Computed values

Task: estimate the MS1 result for trigonal Sn7Pb7Si2 (tin lead silicide) [P3m1, no. 156].
Answer: calculated E_gap 0.00 eV

Q: What does DFT (PBEsol) give for Zr2Ta3Cr [R-3m] (+2.4% uniaxial strain along [1-100])?
A: The calculated E_gap is 0.00 eV.

Q: What does HSE06 hybrid DFT give for cubic double perovskite ScPb2TaO6 (at 12 GPa)?
A: The calculated E_gap is 3.65 eV.

Q: What does DFT (PBEsol) give for cubic BeHg3S4 (beryllium mercury sulfide) [P-43m, no. 215]?
A: The calculated E_gap is 0.39 eV.

Q: What does HSE06 hybrid DFT give for monoclinic Hg3HfSe2Br6 [P2_1/c, no. 14] (strained +3.38% in shear between [100] and [010])?
A: The calculated E_gap is 3.07 eV.

Q: What does HISS give for rhombohedral Rh-Ru-Al compound Rh2RuAl4 [R3m, no. 160]?
A: The calculated E_gap is 0.00 eV.

Task: estimate the DFT (PBEsol) result for tetragonal Nb-Co-Ag compound NbCo2Ag [P4/mmm, no. 123] (ordered P4/mmm structure with 33% unlike-atom pairs).
Answer: calculated E_gap 0.00 eV

Task: estimate the HSE06 hybrid DFT result for KVCl6 [F-43m] (+1% uniaxial strain along [111]).
Answer: calculated E_gap 2.00 eV

Task: estimate the HSE06 hybrid DFT result for SrAg2GeS4 [Pmn21] (-1.5% biaxial strain in the (100) plane).
Answer: calculated E_gap 2.46 eV
Experimentally, unstrained SrAg2GeS4 (tetragonal Ag2BaGeS4 type, I-42m) has a band gap of 1.73 eV (powder, diffuse reflectance).

Q: What does rev-vdW-DF2 give for tetragonal Ti-Cr-Al compound TiCr5Al2 [P-4m2, no. 115]?
A: The calculated E_gap is 0.00 eV.

Q: What does HSE06 hybrid DFT give for PdPt2Ni4 [C2/m]?
A: The calculated E_gap is 0.00 eV.

Task: estimate the B3LYP result for monoclinic Ag2CdSiS2Se2 [C2, no. 5] (-1.6% uniaxial deformation along [010]).
Answer: calculated E_gap 2.04 eV

Task: estimate the v2-sregTM result for tetragonal Ni5GaP (nickel gallium phosphide) [P4/mmm, no. 123] (biaxial ε_∥ = +2%, (100) plane).
Answer: calculated E_gap 0.00 eV

Q: What does HISS give for orthorhombic ZrCoGe (zirconium cobalt germanide) [Pnma, no. 62] (-1% uniaxial deformation along [010])?
A: The calculated E_gap is 0.00 eV.

Task: estimate the HSE06 hybrid DFT result for hexagonal Cr2MoVN4 (chromium molybdenum vanadium nitride) [P-6m2, no. 187] (biaxial ε_∥ = -2.25%, (0001) plane).
Answer: calculated E_gap 0.00 eV

Task: estimate the r2SCAN meta-GGA result for tetragonal Pd-Cu compound Pd8Cu [I4/mmm, no. 139].
Answer: calculated E_gap 0.00 eV